Formula	Symmetry	Case	Method	Result	measured
cubic SnTe	-	r²SCAN-relaxed geometry	evGW0	calculated least direct gap 0.32 eV	band gap 0.18 eV (NaCl type, 300 K)
LaTe₃	Cmcm, no. 63	-	PBE	formation energy -1.07 eV per atom	-
B1 TiC	-	-	rev-vdW-DF2	volume 10.1 Å³ per atom	volume 10.13 Å³/atom (diffraction)
zircon (ZrSiO₄)	-	-	HSE06	lattice constant a 6.615 Å; lattice constant c 5.969 Å	a = 6.612, c = 5.983 Å (diffraction)